Simulation summary

MnNi2, (001) film, slab thickness ca. 11 Å, Miller indices {100} in the underlying cubic lattice, Co substitution at the outermost Mn positions; HSE06; degree of spin polarisation around E_F: 1.60 %; highest spin magnetic moment among all atomic sites: 3.879 μB
Ti5RhCo4 (P4/mmm), (110) surface, 8.3 Å film; PBEsol; degree of spin polarisation around E_F: 2.61 %
FeNiO4Sn (Imma), Cu dopant on a Fe site, sublattice concentration 1/4; optPBE-vdW; degree of spin polarisation around E_F: -60.91 %; total magnetic moment per cell: 5.021 μB; highest spin magnetic moment among all atomic sites: 3.521 μB
NbO4V (I-4m2); r²SCAN+D3(BJ)-ATM; degree of spin polarisation around E_F: 91.10 %; highest spin magnetic moment among all atomic sites: 1.602 μB
Cu4Ni3 (I4/mmm), neutral Cu vacancy defect (site 2 of 2), simulation box of 35 atoms; PBEsol (remark: doubtful); degree of spin polarisation around E_F: -24.81 %; total magnetic moment per cell: 4.338 μB
L21 Pd2SnTb, (110) surface plane, 9.5-Å-thick slab; HSE06; degree of spin polarisation around E_F: 11.45 %; highest spin magnetic moment among all atomic sites: 6.092 μB
GaMo4S8 (F-43m), Se dopant on a S site (3-fold site), dopant: Se, 12.5%; rSCAN; degree of spin polarisation around E_F: -34.59 %; highest spin magnetic moment among all atomic sites: 0.261 μB
CeCu2La3O8 (Amm2); PBEsol; degree of spin polarisation around E_F: 16.14 %; highest spin magnetic moment among all atomic sites: 0.136 μB; enthalpy of mixing ΔH_mix from the I4/mmm end members La2CuO4 and Ce2CuO4: -56.36 meV per atom
F6MgMo (R-3); TM; degree of spin polarisation around E_F: 100 %; highest spin magnetic moment among all atomic sites: 1.706 μB
FePt2Ta (I4/mmm), (100) surface plane, 3.8-Å-thick slab; HSE06 (remark: doubtful); degree of spin polarisation around E_F: 13.91 %
MgSSc3 (Pm-3m), Fe dopant on a Mg site, sublattice concentration 1/8; HSE06; degree of spin polarisation around E_F: 2.44 %; total magnetic moment per cell: 1.565 μB; highest spin magnetic moment among all atomic sites: 3.824 μB
VPd3Au12 (P4/mmm), neutral V interstitial, 32-atom cell; r2SCAN; degree of spin polarisation around E_F: 8.33 %; total magnetic moment per cell: 3.071 μB; highest spin magnetic moment among all atomic sites: 2.693 μB
ordered MoVS2.5Se1.5 (P1), In dopant on a Mo site (next to 3 S and 3 Se), sublattice concentration 1/4; r²SCAN+D3(BJ); degree of spin polarisation around E_F: -4.79 %; highest spin magnetic moment among all atomic sites: 0.935 μB
O6OsSr3 (P-1), neutral Sr vacancy defect (5-fold site), simulation box of 30 atoms; r2SCAN; degree of spin polarisation around E_F: 89.58 %; total magnetic moment per cell: 4 μB; highest spin magnetic moment among all atomic sites: 0.791 μB
CoF6MgTl2 (Fm-3m), Cu dopant on a Co site, sublattice concentration 1/4; PBEsol (remark: doubtful: the cells may be in different spin or electronic states, so their differences needn't come from the stated change); degree of spin polarisation around E_F: -63.69 %; total magnetic moment per cell: 8.867 μB
EuAu2Ge2 (I4/mmm), (100) surface, 8.8 Å film; PBEsol; degree of spin polarisation around E_F: 66.35 %; highest spin magnetic moment among all atomic sites: 6.852 μB
CuIn5 (I4/mcm), Fe dopant on a Cu site, sublattice concentration 1/4; r2SCAN; degree of spin polarisation around E_F: -10.74 %; total magnetic moment per cell: 1.813 μB; highest spin magnetic moment among all atomic sites: 2.645 μB
InNi4U (F-43m); PBEsol (remark: doubtful); degree of spin polarisation around E_F: 1.80 %; highest spin magnetic moment among all atomic sites: 0.034 μB
MoSe8VW2 (Pmm2), neutral Se vacancy defect (site 4 of 4), simulation box of 24 atoms; r²SCAN+rVV10; degree of spin polarisation around E_F: 16.22 %; total magnetic moment per cell: 1.966 μB; highest spin magnetic moment among all atomic sites: 1.135 μB
Ce2CuO4 (I4/mmm); r2SCAN; degree of spin polarisation around E_F: 83.98 %; highest spin magnetic moment among all atomic sites: 0.679 μB
ErIr2Si2 (I4/mmm); HSE12s; degree of spin polarisation around E_F: 2.21 %; highest spin magnetic moment among all atomic sites: 3.030 μB [measured: ordered moment 8.76 μB (for Er, neutron diffraction and Mössbauer study)]
TiFe2Al (P4/mmm), Cd substituting for Al, 25% Cd; PBEsol (remark: doubtful: the average over energy may be far from the value at the Fermi level itself, and can even change the other way); degree of spin polarisation around E_F: -49.30 %
Ga2Mn2Se5 (P-3m1); rVV10 (remark: not the ground state; doubtful); degree of spin polarisation around E_F: -0.22 %
FeZrF6 (Fm-3m), neutral Zr vacancy, 32-atom cell; r²SCAN+rVV10; degree of spin polarisation around E_F: -7.20 %; highest spin magnetic moment among all atomic sites: 4.077 μB